First-principles data

rock-salt terbium mononitride was studied in r2SCAN+D3, where its volume equals 14.8 Å³ per atom. Experimentally, it has a volume of 15.01 Å³/atom (diffraction). A-type praseodymium sesquioxide in P-3m1 was studied in revPBE+D3, where its volume equals 15.9 Å³ per atom. In the lab, Pr2O3 (P321) shows a volume of 15.40 Å³/atom (diffraction). orthorhombic dimolybdenum carbide was studied in vdW-DF-cx, where its volume equals 12.3 Å³ per atom. ilmenite-type cobalt(II) titanate was studied in HSE06, where its volume equals 10.3 Å³ per atom. In the lab, it shows a volume of 10.27 Å³/atom (diffraction). Within r2SCAN+rVV10, Ag2VI3O11 in Pbca is found to have a volume of 13.8 Å³ per atom. Within rev-vdW-DF2, D022 VNi3 in I4/mmm is found to have a volume of 11.0 Å³ per atom. In experiments on it, the volume is 11.31 Å³/atom (diffraction). B11 TiAu was studied in LDA, where its volume equals 16.0 Å³ per atom. In the lab, TiAu (Pm-3m) shows a volume of 17.23 Å³/atom (diffraction). Within r2SCAN, skutterudite rhodium triarsenide is found to have a volume of 19.2 Å³ per atom. Experiment gives RhAs3 (Im-3) a volume of 18.86 Å³/atom (diffraction). Re2P in Pnma was studied in LDA, where its volume equals 13.3 Å³ per atom. Experiment gives Re2P (Pnma) a volume of 13.62 Å³/atom (diffraction). B2 ScAl in Pm-3m was studied in PET-OMat (a learned potential that was trained on PBE), at its own relaxed structure and not DFT's, where its volume equals 19.3 Å³ per atom. Within PBEsol, at 300 K with vibrations, on the crystal relaxed again in that, matlockite-type barium chloride fluoride is found to have a volume of 23.0 Å³ per atom. Measurements on it find a volume of 23.25 Å³/atom (diffraction). D022 VAl3 in I4/mmm was studied in r2SCAN+rVV10, where its volume equals 14.4 Å³ per atom.